{"formula": "Ca₄Au₁₀In₃", "sg": "Cmce", "xc": "r²SCAN", "remark": "metallic, and in good metals electrons carry most of the heat", "bulk/shear modulus ratio": 2.91, "longitudinal elastic wave velocity (vl) [km/s]": 3.23, "transverse acoustic velocity [km/s]": 1.57, "average speed of sound [km/s]": 1.76, "Debye temperature (ΘD) [K]": 190, "theoretical minimum κL [W/m·K]": 0.47}
{"formula": "Sr2IrN", "sg": "P4/mmm", "xc": "r2SCAN+rVV10", "remark": "metallic, and in good metals electrons carry most of the heat", "bulk/shear modulus ratio": 2.16, "longitudinal elastic wave velocity (vl) [km/s]": 4.33, "transverse acoustic velocity [km/s]": 2.32, "average speed of sound [km/s]": 2.59, "Debye temperature (ΘD) [K]": 257, "theoretical minimum κL [W/m·K]": 0.56}
{"formula": "LiPrGe₂", "sg": "Pnma", "xc": "r²SCAN", "remark": "metallic, and in good metals electrons carry most of the heat", "bulk/shear modulus ratio": 1.34, "longitudinal elastic wave velocity (vl) [km/s]": 4.56, "transverse acoustic velocity [km/s]": 2.79, "average speed of sound [km/s]": 3.08, "Debye temperature (ΘD) [K]": 332, "theoretical minimum κL [W/m·K]": 0.74}
{"formula": "CuAs₄S₃Cl", "sg": "Pbcm", "xc": "r2SCAN+rVV10", "bulk/shear modulus ratio": 1.69, "longitudinal elastic wave velocity (vl) [km/s]": 2.79, "transverse acoustic velocity [km/s]": 1.61, "average speed of sound [km/s]": 1.78, "Debye temperature (ΘD) [K]": 184, "theoretical minimum κL [W/m·K]": 0.40}
{"formula": "SrAlSn", "sg": "P6₃/mmc", "xc": "r²SCAN", "remark": "metallic, and in good metals electrons carry most of the heat", "bulk/shear modulus ratio": 1.36, "longitudinal elastic wave velocity (vl) [km/s]": 4.31, "transverse acoustic velocity [km/s]": 2.62, "average speed of sound [km/s]": 2.90, "Debye temperature (ΘD) [K]": 281, "theoretical minimum κL [W/m·K]": 0.57}
{"formula": "Sr₄SnTe₅", "sg": "I4/mmm", "xc": "r2SCAN+rVV10", "bulk/shear modulus ratio": 1.65, "longitudinal elastic wave velocity (vl) [km/s]": 3.68, "transverse acoustic velocity [km/s]": 2.13, "average speed of sound [km/s]": 2.36, "Debye temperature (ΘD) [K]": 213, "theoretical minimum κL [W/m·K]": 0.40}
{"formula": "MoMn₃B₄", "sg": "Pm", "xc": "r²SCAN", "remark": "metallic, and in good metals electrons carry most of the heat", "bulk/shear modulus ratio": 1.32, "longitudinal elastic wave velocity (vl) [km/s]": 8.35, "transverse acoustic velocity [km/s]": 5.12, "average speed of sound [km/s]": 5.66, "Debye temperature (ΘD) [K]": 808, "theoretical minimum κL [W/m·K]": 2.4}
{"formula": "AgSb₂Te₃", "sg": "Immm", "xc": "r2SCAN+rVV10", "remark": "metallic, and in good metals electrons carry most of the heat", "bulk/shear modulus ratio": 2.88, "longitudinal elastic wave velocity (vl) [km/s]": 3.38, "transverse acoustic velocity [km/s]": 1.65, "average speed of sound [km/s]": 1.85, "Debye temperature (ΘD) [K]": 180, "theoretical minimum κL [W/m·K]": 0.40}
{"formula": "SrRuZn₂Ga", "sg": "P4/mmm", "xc": "r²SCAN", "remark": "metallic, and in good metals electrons carry most of the heat", "bulk/shear modulus ratio": 2.86, "longitudinal elastic wave velocity (vl) [km/s]": 4.39, "transverse acoustic velocity [km/s]": 2.14, "average speed of sound [km/s]": 2.41, "Debye temperature (ΘD) [K]": 256, "theoretical minimum κL [W/m·K]": 0.62}
{"formula": "Mn₆NiRh", "sg": "P4/mmm", "xc": "r²SCAN", "remark": "metallic, and in good metals electrons carry most of the heat", "bulk/shear modulus ratio": 1.55, "longitudinal elastic wave velocity (vl) [km/s]": 5.31, "transverse acoustic velocity [km/s]": 3.13, "average speed of sound [km/s]": 3.46, "Debye temperature (ΘD) [K]": 434, "theoretical minimum κL [W/m·K]": 1.1}
{"formula": "(C₂H₆OS)(CHBr₃)", "sg": "Cc", "xc": "r2SCAN+rVV10", "bulk/shear modulus ratio": 2.30, "longitudinal elastic wave velocity (vl) [km/s]": 2.46, "transverse acoustic velocity [km/s]": 1.29, "average speed of sound [km/s]": 1.44, "Debye temperature (ΘD) [K]": 177, "theoretical minimum κL [W/m·K]": 0.48}
{"formula": "GST124", "sg": "R3m", "xc": "r2SCAN+rVV10", "bulk/shear modulus ratio": 1.76, "longitudinal elastic wave velocity (vl) [km/s]": 3.00, "transverse acoustic velocity [km/s]": 1.70, "average speed of sound [km/s]": 1.89, "Debye temperature (ΘD) [K]": 179, "theoretical minimum κL [W/m·K]": 0.36, "experimental value": "GeSb2Te4 (trigonal layered septuple-layer structure with Ge/Sb site disorder, R-3m): Debye temperature = 164 K (single crystal, calorimetric, low-temperature heat capacity fit)"}
{"formula": "Zr₂CuBi₃", "sg": "P-4m2", "xc": "r²SCAN", "remark": "metallic, and in good metals electrons carry most of the heat", "bulk/shear modulus ratio": 2.08, "longitudinal elastic wave velocity (vl) [km/s]": 3.71, "transverse acoustic velocity [km/s]": 2.01, "average speed of sound [km/s]": 2.24, "Debye temperature (ΘD) [K]": 232, "theoretical minimum κL [W/m·K]": 0.52}
{"formula": "Ag2Mn3V3O12", "sg": "C2/c", "xc": "r2SCAN+U", "bulk/shear modulus ratio": 3.69, "longitudinal elastic wave velocity (vl) [km/s]": 5.41, "transverse acoustic velocity [km/s]": 2.41, "average speed of sound [km/s]": 2.72, "Debye temperature (ΘD) [K]": 350, "theoretical minimum κL [W/m·K]": 1.1}
{"formula": "ZnTaO₃F", "sg": "P-1", "xc": "r²SCAN", "bulk/shear modulus ratio": 2.05, "longitudinal elastic wave velocity (vl) [km/s]": 4.23, "transverse acoustic velocity [km/s]": 2.30, "average speed of sound [km/s]": 2.57, "Debye temperature (ΘD) [K]": 327, "theoretical minimum κL [W/m·K]": 0.90}
{"formula": "Y₂Cu₆Al", "sg": "P-3m1", "xc": "r²SCAN", "remark": "metallic, and in good metals electrons carry most of the heat", "bulk/shear modulus ratio": 3.12, "longitudinal elastic wave velocity (vl) [km/s]": 4.69, "transverse acoustic velocity [km/s]": 2.22, "average speed of sound [km/s]": 2.50, "Debye temperature (ΘD) [K]": 296, "theoretical minimum κL [W/m·K]": 0.80}